PET-MAD-S 1.6 (machine-learned potential) predicts that TaVWMo (space group Cmmm) has a volume of 15.7 Å3/atom. r2SCAN+D3(BJ) predicts that BiSe2 (space group P-1) has a volume of 29.4 Å3/atom. PBEsol predicts that HfTaGe (space group P4/nmm) has a volume of 17.9 Å3/atom. r2SCAN predicts that BaPd2InAl (space group P4/nmm) has a volume of 22.8 Å3/atom. PET-OMAD-S (machine-learned potential) predicts that Cu4Zn2SnPbS8 (space group Pm) has a volume of 19.8 Å3/atom. vdW-DF3-opt2 gives Ca5N2SeS (space group Cm) a volume of 20.9 Å3/atom. r2SCAN gives NaSO4 (space group P-1) a volume of 12.8 Å3/atom. When it is measured, the volume is 12.66 Å³/atom (150 K, diffraction). r2SCAN gives SnSi (space group P21) a volume of 24.5 Å3/atom. r2SCAN predicts that Cd6SSe5 (space group Cmmm) has a volume of 22.5 Å3/atom. r2SCAN+D3(BJ)-ATM predicts that InAl3As2Sb2 (space group R3m) has a volume of 27.2 Å3/atom. r2SCAN+SOC gives Ba2Pt2Al3 (space group C2/m) a volume of 24.0 Å3/atom. PBEsol gives RuRhNi2 (space group I-4m2) a volume of 11.9 Å3/atom.